Simulation summary

At the rev-vdW-DF2 level, the (0001) NbRu3 surface in P63/mmc (8.7 Å thick film) (remark: doubtful: it includes the strain energy of another functional's geometry) shows a surface energy σ of 2.50 J m-2. At the r²SCAN+rVV10 level, Se_S in BiSSc2 in R-3m (on 1 of 7 sublattice sites) shows a substitutional energy of 0.57 eV. According to PBEsol, the (110) CoNi4Pt2 surface in C2/m (10.0 Å thick film) has a mean nearest-neighbor separation of 2.419 angstrom, a film thickness (nucleus to nucleus) of 9.057 angstrom and a shortest interatomic distance of 2.326 angstrom. According to MACE-MPA-0+D3(BJ) (machine-learned potential), v_S^0 (site 2 of 6) in Hf3S6Se4Zr2 in P3m1 (45-atom host supercell, chemical potentials taken from the elemental phases) has an energy of formation of 3.06 eV. At the HISS level, the (010) Ga5Ge surface in Cmmm (6.0 Å thick film) shows a workfunction of 4.66 eV. According to PBEsol, AgBiSr in R-3m has a V/N of 29.1 Å³ per atom. As measured, AgBiSr (P63/mmc) has a volume of 29.10 Å³/atom (diffraction). According to PBEsol, the (110) surface of ScV2 in I4/mmm (6.7 Å film) has a surface energy σ of 2.13 J m-2. According to optB88-vdW, D019 InTi3 in P63/mmc has a N(E) within ~0.4 eV of EF of 1.297 states/eV per atom. According to HSE06, the (10-10) surface of MgGdAg in P-62m (13.2 Å film) (remark: not the ground state) has a N(E) within ~0.2 eV of EF of 0.658 states/eV per atom and a spin polarisation in the vicinity of the Fermi level of 26.51 %. According to LDA, AgZr3 in Pm-3n has a N(E) within ~0.4 eV of EF of 1.098 states/eV per atom. According to PBEsol, Cu4Sn3Bi in Pmm2 has a formation energy of -0.01 eV per atom. According to PBEsol, Ag6CaY2 in P6/mmm has a second-order elastic constant C33 of 71.30 GPa, a second-order elastic constant C44 of 23.55 GPa, a Poisson's ratio from the Hill-averaged bulk and shear moduli of 0.356, a longitudinal sound velocity vl (polycrystalline) of 3.629 km/s, a shear sound speed (polycrystalline) of 1.714 km/s and a Debye temperature ΘD from the average sound velocity of 207.0 K. According to HSE06, Ta_Ge in half-Heusler GePtTi in F-43m (on 1 of 8 sublattice sites) has a calculated largest energy gap near the Fermi level of 0.764 eV, a calculated highest occupied to lowest unoccupied eigenvalue gap of 0.000 eV, a net magnetic moment of the simulation cell (spin only) of 1 μB and a maximum site-projected spin moment of 0.224 μB. At the MACE-MPA-0 (machine-learned potential) level, HfSe4Ti in Imma shows a formation energy of -1.20 eV per atom. According to r2SCAN, the (100) surface of VCr2Mn in I4/mmm (10.0 Å film) has a N(E) within ~0.2 eV of EF of 0.819 states/eV per atom. According to PBEsol, Tl_In in AlCl4Hg2In in Cm (on 1 of 4 sublattice sites) has a calculated largest energy gap near the Fermi level of 1.067 eV and a calculated highest occupied to lowest unoccupied eigenvalue gap of 1.067 eV. At the PBEsol level, a (001)-oriented film of Ag5Sc6Sn (around 7 Å thick, {110} surface in the parent cubic setting) shows a N(E) within ~0.2 eV of EF of 1.127 states/eV per atom. At the HSE06+D3 level, a sheet of NbPo2H in R3m (3 layers) shows a conduction band minimum below the vacuum level of 3.35 eV. At the HSE06 level, Au3Ti2 in P4/nmm (remark: doubtful: it includes the strain energy of another functional's geometry) shows a formation energy of -0.44 eV per atom. At the PBEsol level, Sc_Zr in Heusler AlCo2Zr (on 1 of 8 sublattice sites) shows a N(E) within ~0.4 eV of EF of 0.598 states/eV per atom, a spin polarisation in the vicinity of the Fermi level of 31.03 %, a net magnetic moment of the simulation cell (spin only) of 6.691 μB and a maximum site-projected spin moment of 0.495 μB. At the LDA level, Nb2S5 in C2/c shows a calculated E_gap of 0.26 eV. According to r2SCAN, orthorhombic CKNS has a formation energy of -0.58 eV per atom. In the lab, it shows a formation enthalpy of -200.2 kJ/mol (298 K). According to HSE06, C5GeSi5Sn in P2 has a calculated largest energy gap near the Fermi level of 0.770 eV and a calculated highest occupied to lowest unoccupied eigenvalue gap of 0.770 eV. According to PBEsol, the (100) Ge2PdRuSr surface in I-4m2 (4.2 Å thick film) has a workfunction of 3.95 eV.